DFT results

Task: estimate the r²SCAN+SOC + Boltzmann transport with a constant mean free path result for Sn3NiSr (I4mm) (crystal structure from r2SCAN) (remark: the same calculation in r2SCAN missed its lab check).
Answer: apparent Hall density at T = 295 K based on the magnitude of the average R_H 5.03 ×10²² cm⁻³ and Hall mobility per nm of mean free path at 295 K 0.597 cm2/V·s

Q: What does RPBE//r²SCAN+rVV10 give for the etch step *CuF + *F → CuF2(g) (the Cu is an adatom, and takes F from the terrace) on Cu(111) with 1.1×10¹⁴ cm⁻² F adsorbed on the terrace (in-plane supercell area: 0.88 nm2) (remark: not checked against measurements; a higher saddle may lie on the way; the open-shell product is less sure)?
A: The effective activation energy E_a,eff (largest uphill climb from any state to a later one, desorption included) is 1.88 eV.

Q: What does PBEsol on rescaled r²SCAN geometries give for an added hydrogen atom in amorphous WN (one simulated sample, most stable site, local environment of N at 1.03, 2.32 and 2.38 Å, neglecting zero-point motion) (remark: not checked against measurements; a learned potential made the glass)?
A: The solution energy per atom at the most stable site relative to H2 gas is -0.43 eV.

Task: estimate the HSE06 (relaxed in HSE06) result for N_O in amorphous In-Zn oxide (In:Zn = 5:1) (first shell of the O site before the defect is introduced: Zn at 1.93 Å, In at 2.10 and 2.14 Å) (remark: a learned potential made the glass; not checked against measurements, and a related check on crystals missed; one site in one model).
Answer: O vacancy filling energy relative to ½N2 (q = 0 empty, q = -1 filled, E_F at the CBM, negative if exothermic) 1.25 eV and O vacancy filling energy relative to ½N2 (q = +2 empty, q = -1 filled, E_F at the CBM, negative if exothermic) 2.66 eV

Q: What does LAK give for GaHf2Sb3 (P-4m2) (crystal structure from r2SCAN)?
A: The mean Fermi velocity v_F is 7.48 ×10⁵ m/s.

Task: estimate the transition-state theory on HSE06-D3(BJ)//r²SCAN+rVV10 with a ωB97M-V cluster correction result for the etch step (*O)SiF3 + HF(g) → *OH + SiF4(g) (HF breaking the last Si-O back bond; once the site has reacted with 2 HF) on α-cristobalite SiO2(101) slab terminated with F at an areal density of 4.9 nm⁻² (lateral cell size: 1.63 nm²) (remark: r2SCAN+rVV10 missed its lab check on barriers).
Answer: log₁₀[r(1 Torr, 25 °C)/s⁻¹] for reaction from the gas phase (r per free site) -13.9, log₁₀[r(1 Torr, 250 °C)/s⁻¹] for reaction from the gas phase (r per free site) -7.0, log₁₀[r(1 Torr, 600 °C)/s⁻¹] for reaction from the gas phase (r per free site) -3.3, log₁₀[k(25 °C)/s⁻¹] for reaction from the adsorbed complex -9.2, log₁₀[k(250 °C)/s⁻¹] for reaction from the adsorbed complex -0.2 and log₁₀[k(600 °C)/s⁻¹] for reaction from the adsorbed complex 4.6

Task: estimate the r²SCAN+rVV10 result for the reaction Si-Si + HF → Si-F + H-Si of one molecule with one Si-Si bond in a-SiO_x with x = 1.5 (simulation cell: Si44O66) (at one 2.37 Å bond picked for a low product, with the attacked Si bonded to 3 O and 1 Si, and the leaving Si to 2 O and 2 Si at angles of 99°, 109° and 117° to the bond, at the transition state) (remark: the glass is a bond-switching model; other bonds change too).
Answer: Bader charge on the attacked Si atom 2.99 e, Bader effective charge of the departing Si atom 2.02 e, partial charge (Bader) on the molecule's F -0.74 e and net Bader charge on the transferring H -0.24 e

Q: What does RPBE//rev-vdW-DF2 give for fcc Ni (remark: only collinear orders in a small cell were searched)?
A: The net magnetisation per formula unit is 0.64 Bohr magnetons and the site magnetic moment (max.) is 0.64 Bohr magnetons.
Experiment gives it an ordered moment of 0.6 μB (for Ni, reduced to saturation at 0 K).

Q: What does rev-vdW-DF2 give for CF2/Ru(0001), clean surface (molecularly adsorbed at 0.99 per nm²)?
A: The shortest adsorbate–surface C–Ru distance is 2.07 Å.

Task: estimate the transition-state theory on HSE06-D3(BJ)//r²SCAN+rVV10 with a CCSD(T) cluster correction result for the reaction Si-H* + AlCl3 → Si-AlCl2* + HCl (ligand exchange on a hydrogen-ended surface) on H-terminated Si(111) (one H per surface Si atom) (computational cell spanning 1.15 nm^2) (remark: not checked against measurements).
Answer: log10(k_f/s⁻¹) at 300 °C starting from the adsorbed pre-reaction complex -2.5 and log10(k_f/s⁻¹) at 400 °C starting from the adsorbed pre-reaction complex -0.2

Task: estimate the ωB97M-V//ωB97X-D3(BJ) result for the gas-phase reaction NH3 + cyclo[NHSiH2NHSiH2] → NH2SiH2NHSiH2NH2 (second reactant: a molecular model of a silazane ring of two Si; surface modeled: silicon nitride).
Answer: Eckart tunneling coefficient of the highest-lying transition state at 100 °C 2, Eckart tunneling coefficient of the highest-lying transition state at 200 °C 1.5, Eckart tunneling coefficient of the highest-lying transition state at 300 °C 1.3 and Eckart tunneling coefficient of the highest-lying transition state at 400 °C 1.2

Task: estimate the r²SCAN+rVV10 result for TiCl4/Rh(111), clean surface (molecularly adsorbed at 1.01 per nm²).
Answer: shortest adsorbate–surface Cl–Rh distance 2.46 Å, shortest adsorbate–surface Ti–Rh distance 2.12 Å and largest adsorption-induced change in Ti-Cl bond length 0.283 Å

Q: What does r²SCAN ΔSCF on r²SCAN+rVV10 geometries give for an N atom (bonded to H and 2 C, and to Mo of the surface) of intact adsorbed imidazole on pristine molybdenum (110) substrate (areal coverage of 0.89 per square nanometer) (remark: its lab check passed, but had no case like this)?
A: The Fermi-referenced N 1s XPS binding energy calibrated to a single measured peak is 399.73 eV.

Task: estimate the r²SCAN+rVV10 result for the reaction CoH* + Cl* → Co vacancy + CoHCl(g) at a top Co atom (originally bonded to 5 Cl) on CoCl2(10-14) (1.49 nm² cell) (remark: not checked against measurements; a structure isn't fully relaxed; another spin state is close in energy).
Answer: desorption energy (E_des) of the etch product 2.73 eV

Task: estimate the r2SCAN meta-GGA result for an In atom (bonded to 6 O; 3.63 Å from the defect) at an O vacancy holding two H (charge 0; as two H on metals; the missing O was bonded to 1 In, 1 Ga and 2 Zn; nearest metals Ga at 1.9 Å, Zn at 2.2 Å, In at 2.4 Å, Zn at 2.5 Å and Ga at 3.5 Å) in amorphous InGaZnO4 quenched at 3 K/ps (remark: such values missed their lab check, which had only other elements; a learned potential made the glass).
Answer: indium-115 quadrupolar coupling C_Q -152 MHz and quadrupolar asymmetry parameter η_Q 0.74

Q: What does r2SCAN meta-GGA give for a Ga atom (bonded to 4 O and 1 H; to 4 O without the defect; 2.18 Å from the defect) at interstitial H (charge -1; as H on metal; nearest metals Ga at 1.6 Å, Ga at 2.2 Å, Ga at 3.0 Å, Zn at 3.1 Å and Zn at 3.3 Å) in a-Ga-Zn-O (cation ratio Ga:Zn = 1:1) (remark: such values missed their lab check; a learned potential made the glass; usually not the lowest form at this charge)?
A: The C_Q(⁷¹Ga) is 26.4 MHz and the quadrupolar asymmetry parameter η_Q is 0.84.

Q: What does ωB97M-V//r²SCAN+rVV10 give for Ru(acac)3 adsorbed on hydroxylated monoclinic HfO2(-111), with 2.3 terminal OH and 2.3 bridging OH per nm² (molecularly adsorbed at 0.57 per nm²) (remark: not checked against measurements; partly dissociated, with a bond stretched by over 18%)?
A: The electronic adsorption energy ΔE_ads, exothermic negative is -2.60 eV.

Task: estimate the r2SCAN meta-GGA result for an interstitial O2 molecule in 3:1:2 amorphous In-Ga-Zn oxide (ratio In:Ga:Zn) (charge -1, as a superoxide ion, with O bonded to Zn at 2.12 Å, In at 2.21 Å, and O bonded to In at 2.26 Å, In at 2.45 Å) (remark: a learned potential made the glass).
Answer: interatomic distance in the O–O bond 1.322 Å, harmonic wavenumber of the highest localised defect vibration (host immobilised) 1158 cm⁻¹ and mean atoms-in-molecules (AIM) charge of that oxygen -0.42 e

Q: What does TASK on r²SCAN geometries give for Mg-doped GaN (P63mc, 1.39% of Ga sites substituted, 6.1×10²⁰ cm⁻³) (periodic neutral impurities, r2SCAN lattice of the undoped host, spin-orbit coupling neglected) (remark: not checked against measurements)?
A: The Fermi-surface band velocity as a fraction of the undoped band's, corrected for folding by the dopant superlattice is 0.93, the unfolded spectral weight at the Fermi wave vector k_F is 78 %, the Mg-projected weight of the band at E_F is 0.4 % and the projected weight of the undoped band on the atom to be replaced, at the Fermi surface is 0.3 %.

Q: What does CCSD(T)//ωB97X-D3(BJ) give for the gas-phase abstraction pathway from SiH3N(CH3)2 + OH to SiH2N(CH3)2 + H2O?
A: The 298 K reaction enthalpy is -121.3 kJ mol⁻¹.

Q: What does ωB97M-V//ωB97X-D3(BJ) give for gas-phase negative ion formation via e⁻ + AlClBr → AlCl⁻ + Br (remark: not checked against measurements)?
A: The thermochemical threshold at 0 K is 2.09 eV.

Q: What does B2GP-PLYP-D3(BJ)//ωB97X-D3(BJ) give for the dissociation of gaseous GeF(OH) into GeF and OH (remark: not checked against measurements)?
A: The bond dissociation energy (BDE) at 0 K is 4.62 eV.

Q: What does r²SCAN ΔSCF give for an O vacancy defect complexed with a H interstitial in hexagonal GeO2 (charge +1, atom: Ge with 3 O at 1.74 to 1.95 Å and 1 Ge at 2.50 Å, 1.3 Å from the defect) (remark: such values missed their lab check)?
A: The ΔE_B(Ge 2p) relative to the perfect crystal is 0.84 eV, the initial-state Ge 2p binding-energy shift with respect to the pristine crystal is 1.28 eV and the final-state contribution to the Ge 2p core-level shift relative to the perfect crystal is -0.44 eV.

Q: What does r²SCAN+rVV10//rev-vdW-DF2 give for the reaction HCl* + O* → OH* + Cl* on Si-terminated C49-TiSi2(021) (axes a < c < b) (remark: the same calculation in rev-vdW-DF2 missed its lab check; the top lies below the separated reactants or products)?
A: The reaction barrier referenced to the separately adsorbed reactants is -0.10 eV.

Q: What does ωB97X-D3(BJ) give for an intermediate of the gas-phase ligand exchange IrCp(CO)2 + AlH3 → IrH(CO)2 + AlH2Cp (spin singlet, original and newly formed bonds coexisting)?
A: The entropy minus the summed entropies of the isolated reactants, all at 1 bar and 298 K is -145.8 J/(mol K), the length of the extra iridium-aluminum bond connecting the two reaction partners is 2.62 Å, the MBO of the extra Ir–Al bond between the two reactants is 0.43 and the Hirshfeld partial charge summed over the first reactant's atoms is 0.10 e.

Q: What does RPBE give for Cu at the metal/ceramic-type coincidence boundary joining Rh(111) to the Si-terminated (111) face of 3C-SiC (Γ = 1/0.75 atoms/nm², 4:3 interface supercell, twisted by 30°, SiC lattice strained 0.7% and 0.7%) (remark: not checked against measurements; an idealized interface, with no sites tried inside the SiC)?
A: The solute segregation energy to the lowest-energy site from a substitutional site in bulk Rh (negative if bound) is -0.22 eV.

Q: What does a collision-limit estimate on ωB97M-V//PBE0-D3(BJ) give for the gas-phase reaction SbH2(SH) → SbH2 + SH (remark: not checked against measurements)?
A: The log10 of the upper limit to the high-pressure-limit rate constant (s⁻¹) at 200 °C is -10.2, the log10 of the upper limit to the high-pressure-limit rate constant (s⁻¹) at 300 °C is -5.5 and the log10 of the upper limit to the high-pressure-limit rate constant (s⁻¹) at 400 °C is -2.2.

Task: estimate the B2GP-PLYP-D3(BJ)//ωB97X-D3(BJ) result for the gas-phase dissociation Cu(dmap) → Cu + dmap (dmap: 1-dimethylamino-2-propoxo) (remark: not checked against measurements).
Answer: bond dissociation energy (BDE) at 0 K 3.26 eV

Q: What does r2SCAN meta-GGA give for the inversion domain boundary of the type IDB* on (11-20) in InAs (P6_3mc) (remark: not checked against measurements)?
A: The fault energy per unit area is 179 mJ/m².

Q: What does r2SCAN meta-GGA give for a Ga atom (bonded to 6 O; 2.57 Å from the defect) at interstitial H (charge +1; as a hydroxyl; nearest metals Zn at 2.4 Å, Zn at 2.5 Å, Ga at 2.6 Å, Zn at 2.7 Å and In at 2.7 Å) in amorphous oxide with a metal composition of In:Ga:Zn = 1:3:2 (remark: such values missed their lab check; a learned potential made the glass)?
A: The C_Q(⁷¹Ga) is 26.2 MHz and the quadrupolar asymmetry parameter η_Q is 0.32.

Q: What does DFT (PBEsol) give for the band of the bend of OH bonded to two Al (the 3rd highest in wavenumber of 3 such; one mode per cell) at the reacting site before the step O-H* + SiMe3(NMe2) → O-SiMe3* + HNMe2 on hydroxylated α-Al2O3(0001), with 15.3 bridging OH per nm² (1.4 nm² cell) (remark: such values missed their lab check in r2SCAN+rVV10; less sure, as it couples to atoms that were held)?
A: The harmonic vibrational wavenumber ν̃ is 736 cm⁻¹.

Q: What does rev-vdW-DF2 give for CH2C(C)CH/ε-TaN(10-11) (N-terminated surface)?
A: The Bader net charge Q_ads is -1.14 e, the Δφ on adsorption at 1.12 nm² per adsorbate is 0.06 eV and the top harmonic vibrational frequency of the adsorbed species is 3074 cm⁻¹.